DFT (r2SCAN) run on Na3Sc7S12 (No. 12) finished: density = 2.81 g/cm³, energy above competing phases = 3 meV/atom, cohesive energy = 5.14 eV/atom
a calculation of effective masses (r²SCAN on HSE06's structure, without spin-orbit coupling) run on Ba2TaO3N (No. 71) finished: hole mass in the heaviest direction = 46.83 mₑ, holes' distance to the next band at their edge = 0.80 eV, electrons' least distance to the next band, among the states near their edge = 1.02 eV, holes' least distance to the next band, among the states near their edge = 0.69 eV, distance from the electrons' edge to the other spin's = 0.00 eV, distance from the holes' edge to the other spin's = 0.00 eV
DFT (PBEsol) run on TiNbCCl2 (No. 156) finished: magnetic moment = 0.00 μB per atom
r²SCAN, from the optical spectrum run on Sr2Mg2Rh (No. 129) finished: plasma energy of the free electrons = 3.28 eV
r²SCAN+rVV10 run on NaCaNbS4 (Pnma) finished: formation energy = -1.52 eV per atom
DFT (r2SCAN) run on Ba(N3)2 (P21/m) finished: density = 3.23 g/cm³, energy above competing phases = 61 meV/atom, cohesive energy = 4.63 eV/atom; vs measured: density = 3.22 g/cm³
r²SCAN+rVV10 run on Tl4SrSe3 (No. 140) finished: density-of-states mass of the electrons = 0.36 mₑ, electron mass in the lightest direction = 0.14 mₑ, electron mass in the heaviest direction = 0.26 mₑ, electrons' distance to the next band at their edge = 0.88 eV, density-of-states mass of the holes = 0.23 mₑ, hole mass in the lightest direction = 0.12 mₑ
DFT (r2SCAN) run on OsSeS (Pmn21) finished: magnetic moment = 0.00 μB per atom
an optimally tuned hybrid (PBE-based) run on K3TlCl4 (No. 221) finished: tuned share of exact exchange at short range = 45.0 %, spread of the Wannier function that it's tuned on = 3.28 Å²
r²SCAN+rVV10 run on TlBaScBr6 (P21) finished: volume = 32.2 Å³ per atom
DFT (PBE) run on HgIn (P4/mmm) finished: volume = 26.8 Å³ per atom; vs measured: HgIn (R-3m): volume = 24.34 Å³/atom (diffraction)
DFT (r2SCAN) run on Li3ScBr6 (C2/m) finished: formation energy = -1.82 eV per atom